compound	symmetry	system	functional	remark	result	expt.
gold gallium hydride (AuGaH4)	Cmmm, orthorhombic	-	optB88-vdW	-	DOS within ~0.2 eV of E_F 0.006 states/eV per atom	-
gallium sulfide (GaS)	-	two-dimensional structure	HSE06@PBE	-	EA 3.3 eV	-
Ge2ZrSnO6	R3m	at 6 GPa	HSE06@PBE	-	calculated minimum direct band gap 4.217 eV	-
W-Mo compound W4Mo	Fmmm, orthorhombic	-1% (100) biaxial strain	DFT-PBE	-	cell volume per atom 16 Å³/atom	-
L12 Fe3Ge	-	-	DFT (LDA)	-	min. optical phonon freq. at Γ (imag. as negative) 177.4 cm^-1	-
tin hafnium zirconium oxide (Sn2HfZrO6)	P4/mmm, tetragonal	-	DFT-PBEsol	doubtful	hole effective mass (harmonic mean over directions) 0.379 m0	-
Pd-Pb compound PdPb4	Ccce, orthorhombic	under uniaxial strain of -0.5% in the [010] direction	DFT-PBEsol	-	cell volume per atom 27 Å³/atom	-
CoCO3	R-3c	-	PBE+U	-	max. atomic spin moment m_s 2.740 Bohr magnetons	-
nickel iron selenide (NiFeSe2)	P-4m2, tetragonal	-	r2SCAN+rVV10	not the ground state	magnetic moment 0.8 μB/atom	-
Mn-Fe-Pt-Ni compound MnFePtNi	Pmmm, orthorhombic	(010) biaxial strain, ε_∥ = +2.4%, ε_⊥ = 0	SevenNet-l3i5 (machine-learned potential)	-	strain energy E_s 16.58 meV per atom; mean in-plane stress σ_∥ (positive = tensile) 7.928 GPa	-
Ti2VTa2C5	R-3m	-0.75% biaxial strain in the (0001) plane	PET-MAD-S 1.6 (machine-learned potential)	-	strain energy E_s 1.566 meV per atom; mean in-plane stress σ_∥ (positive = tensile) -3.277 GPa	-
In7P4As3	R3m	-	DFT-PBE	-	unit-cell parameter a 4.283 Å; c 73.45 Å; density 4.920 g cm⁻³; nearest-neighbor distance averaged over all atoms 2.602 Å	-
rubidium lithium magnesium fluoride (RbLiMgF4)	P4/mmm, tetragonal	under an applied pressure of 4 GPa	WC	-	average electron effective mass 0.57 m0	-
Nb6AlSiC4	P-6m2, hexagonal	strained +4.5% in shear between [11-20] and [1-100]	DFT-PBEsol	-	calculated energy band gap 0.0 eV	-
AgRu3Si2	P6/mmm	-	DFT-PBE	-	electron spin polarization in an energy window around E_F -25.20 %; max. atomic spin moment m_s 0.634 Bohr magnetons	-
WMo3S3Se5	P3m1, trigonal	strained +4.5% in shear between [0001] and [1-100]	PBE+D3(BJ)	doubtful: the gap is so narrow that the bands may be inverted	hole effective mass (harmonic mean over directions) 1.129 m0	-
MgCu2O3	P4mm	at 6 GPa	DFT (LDA)	-	cell volume per atom 9 Å³/atom	MgCu2O3 (Pmmn) at ambient pressure: volume = 9.94 Å³/atom (diffraction)
Sn4GeSi3	Pmm2, orthorhombic	+1.2% (010) biaxial strain	rSCAN	-	calculated energy band gap 0.0 eV	-
PbCdF4	P4/mmm	-	TPSS	doubtful: it includes the strain energy of another functional's geometry	enthalpy of formation -2.3 eV per atom	-
cesium sodium cadmium antimonide (CsNaCd8Sb6)	Pmmm, orthorhombic	-	DFT-PBE	-	density 5.785 g cm⁻³; nearest-neighbor distance averaged over all atoms 3.058 Å; unit-cell parameter a 4.769 Å; lattice constant b 9.534 Å; c 11.27 Å; average first-shell bond length around the Sb site 2.986 Å	-
PtHf4C4Sn	P3m1, trigonal	fixed PtTa4C4Sn cell	DFT-HSE06	-	calculated energy band gap 0.0 eV	-
cadmium zinc sulfide (Cd3ZnS4)	Cm, monoclinic	under uniaxial strain of +1.2% in the [100] direction	DFT-PBEsol	-	average electron effective mass 0.13 m0	-
w-BN	P63mc, hexagonal	uniaxial ε_[11-20] = -3%, ε_⊥ = 0	PBE+D3	-	strain energy E_s 16.57 meV per atom; longitudinal stress in uniaxial tension (+) or compression (−) -30.77 GPa	-
TiSiC2	P3m1	-2% uniaxial strain along [0001]	DFT-PBE	-	ε_s 19	-